HISS gives scandium dioxide [I41/amd] a density of states within about 0.2 eV of the Fermi energy of 0.674 states/eV per atom and a ΔE relative to C2/m of 835.2 meV per atom. DFT (LDA) gives CuAgIrBr6 [R3] (+1.2% biaxial strain parallel to (0001)) (remark: doubtful: the smearing may have much effect on the result) a near-EF spin polarization of -17.23 % and a largest on-site spin moment of 0.180 Bohr magnetons. hybrid DFT (HSE06) predicts that lithia [Pnma] (+1.5% biaxial strain parallel to (100)) has a V/N of 7.7 Å³/atom. Experimentally, unstrained Li2O (Fm-3m) has a volume of 8.18 Å³/atom (diffraction). DFT-PBEsol gives orthorhombic Bi2Se3 [Pnma] (-0.75% biaxial strain in the (001) plane) a theoretical bandgap of 0.87 eV. As measured, unstrained Bi2Se3 (tetradymite, R-3m) has a band gap of 0.27 eV (298 K). M11 predicts that PbSnMgTe3 [C2/c] (C2 site ordering, fraction of unlike pairs = 71%) (remark: doubtful: a label or description may not fit the structure that was computed) has a theoretical bandgap of 4.74 eV. hybrid DFT (HSE06) predicts that CdZn3S2Se2 [Cmm2] has a theoretical smallest direct gap of 2.436 eV and a mh* (harmonic average over directions) of 0.379 m₀. DFT (r2SCAN) predicts that Ta2Ru4CoNi [P4/mmm] has a cell parameter a of 3.816 Å, a c-axis lattice parameter of 7.533 Å, a volumetric mass density of 13.38 g/cm³ and an average nearest-neighbour interatomic distance of 2.680 Å. HISS gives AsSF [P21] a theoretical smallest direct gap of 3.465 eV and a mh* (harmonic average over directions) of 1.025 m₀. rev-vdW-DF2 predicts that Sb2Ga2SSe5 [Cm] (ε_[001] = +1.5%, uniaxial) (remark: doubtful: the gap is so narrow that the bands may be crossed or inverted) has a theoretical bandgap of 0.08 eV. hybrid DFT (HSE06) gives Ti2GaC [R3m] (ε_[1-100] = -2%, uniaxial) a theoretical bandgap of 0.00 eV. DFT (r2SCAN) predicts that Cr4IrRhSi2 [P-4m2] (remark: doubtful) has a formation energy from the elements of -0.30 eV per atom. rev-vdW-DF2 gives ordered In0.25Ga0.75Se [R3m] (lattice fixed to that of InGa3S4) a mh* (harmonic average over directions) of 0.301 m₀. AM05 predicts that BaPdSn2 [Pnma] has a theoretical bandgap of 0.00 eV. TM predicts that silver antimony diselenide [P4mm] has a density of states within about 0.4 eV of the Fermi energy of 0.263 states/eV per atom. DFT-PBEsol gives Sc5Sb3S [P63/mcm] a theoretical bandgap of 0.00 eV. PET-OMat-S (machine-learned potential) predicts that Ni5Ag4 [I4/mmm] has a formation energy from the elements of 0.23 eV per atom. DFT (r2SCAN) predicts that Co2PtAl4 [R3m] (R3m site ordering, fraction of unlike pairs = 75%) has a formation energy from the elements of -0.65 eV per atom. WC gives lanthanum cobalt oxide [Imma] a density of states within about 0.2 eV of the Fermi energy of 0.746 states/eV per atom, a near-EF spin polarization of -68.89 % and a largest on-site spin moment of 1.099 Bohr magnetons. DFT-PBEsol predicts that ScMnAu2 [P4/mmm] (remark: not the ground state; without LO-TO splitting) has a highest Γ-point phonon frequency of 217 cm⁻¹. hybrid DFT (HSE06) predicts that TaWCo6 [I4mm] has a density of states within about 0.2 eV of the Fermi energy of 0.265 states/eV per atom. DFT-PBEsol predicts that Ta3W2Mo4 [P-3m1] has a theoretical bandgap of 0.00 eV. hybrid DFT (HSE06) predicts that Ba2UP2O10 [C2/m] (+1.5% biaxial strain in the (100) plane) has a theoretical smallest direct gap of 4.358 eV, an energy difference ΔE with respect to the unstrained lattice of 1.708 meV per atom and a half-trace of the in-plane stress tensor (compression negative) of 1.127 GPa. hybrid DFT (HSE06) predicts that Zn3CuS4 [P-43m] (ε_[111] = +2%, uniaxial) has a theoretical bandgap of 0.00 eV. hybrid DFT (HSE06) gives Ga4Al2PSb5 [R3] a cell parameter a of 7.362 Å, a c-axis lattice parameter of 21.02 Å, a volumetric mass density of 4.912 g/cm³, an average nearest-neighbour interatomic distance of 2.543 Å, a distance from antimony to the closest atom in its first coordination shell of 2.617 Å and a longest Sb bond length in the first coordination shell of 2.688 Å. BLYP gives Ca2VO4 [Pbam] (ferromagnetic configuration) (remark: doubtful: it includes the strain energy of another functional's geometry) a formation energy from the elements of -3.10 eV per atom. SevenNet-0 (machine-learned potential) predicts that Cu2SiSe4 [I-42m] (remark: without LO-TO splitting) has a highest Γ-point phonon frequency of 360 cm⁻¹. hybrid DFT (HSE06) gives NiPtBi3 [P21/m] (at 4 GPa) a V/N of 22.0 Å³/atom. SevenNet-l3i5 (machine-learned potential) gives Y4SbTe3 [Cmmm] (remark: without LO-TO splitting) a highest Γ-point phonon frequency of 154 cm⁻¹. BLYP predicts that RbNaCdTe2 [Cm] (remark: doubtful) has a mh* (harmonic average over directions) of 0.570 m₀. DFT (LDA) predicts that Ti4InAs3 [P63/mmc] (+3% biaxial strain parallel to (11-20)) has a theoretical bandgap of 0.00 eV. DFT-PBEsol predicts that CrNi6Sn [P4/mmm] (ε_[001] = +2%, uniaxial) has a mean ε_trans of -0.669 %. SevenNet-l3i5 (machine-learned potential) predicts that Zr3Nb2Pt [Cmmm] has a V/N of 20.0 Å³/atom.